Compound, Space group, Theory, Remark, Volume [Å³ per atom], measured
Cu7Al3 intermetallic, "C2/m, #12", r²SCAN+D4, -, 12.1, -
Y2Fe2Ga intermetallic, "P2/m, #10", DFT (PBEsol), -, 18.7, -
yttrium gallium tin germanide (Y3Ga2SnGe), "Cm, #8", DFT (PBEsol), -, 22.6, -
Ta5NbW6 intermetallic, "Immm, #71", DFT (PBEsol), -, 16.5, -
SrYSb, I4/mmm, r2SCAN meta-GGA, -, 33.6, -
Sr4Bi2S, I4/mmm, r2SCAN meta-GGA, -, 38.0, -
calcium phosphide (CaP2), "P21/m, #11", r2SCAN meta-GGA, -, 20.4, -
HgSb2SeSCl2, "Cm, #8", r2SCAN meta-GGA, -, 29.0, -
BaSr2TaN3, Amm2, PET-MAD-S 1.6+D3(BJ) (machine-learned potential), -, 20.6, -
Ir4AgCu intermetallic, "Amm2, #38", GAM, -, 14.7, -
ScTa3Nb5 intermetallic, "Imm2, #44", HSE06 hybrid DFT, -, 18.6, -
Ta3AgAu intermetallic, "I4mm, #107", DFT (PBEsol), doubtful: it relaxed to a cell whose proportions differ from the given one's by over 8%, 17.2, -
La4Y4BiSb3, I4mm, HISS, -, 31.5, -
rhodium aluminum germanide (Rh2Al2Ge), "P-3m1, #164", DFT (PBEsol), -, 15.2, -
CoNiCu6Al4 intermetallic, "C2/m, #12", r2SCAN meta-GGA, -, 12.6, -
Sc5ZrRh4 intermetallic, "P4/mmm, #123", r2SCAN meta-GGA, -, 18.0, -
Pd3AuSn6 intermetallic, "R-3m, #166", PET-OMAD-S (machine-learned potential), -, 21.7, -
Rb3Li3Zn2CdS6, "F222, #22", DFT (PBEsol), -, 21.7, -
Ruddlesden-Popper Sr2HfO4, "I4/mmm, #139", DFT (PBEsol), -, 15.0, -
ordered Zr0.5Ti0.5NbN2, "P3m1, #156", DFT (PBEsol), -, 10.5, -
YAgOSe, "R-3m, #166", DFT (PBEsol), -, 18.1, -
Mg5PdAg4 intermetallic, "P4/mmm, #123", r2SCAN meta-GGA, -, 17.5, -
PbFCl-type NdSF, -, DFT (PBEsol), -, 17.2, volume 17.76 Å³/atom (diffraction)
Ba2InO3F, "P4/nmm, #129", DFT (PBEsol), -, 17.1, -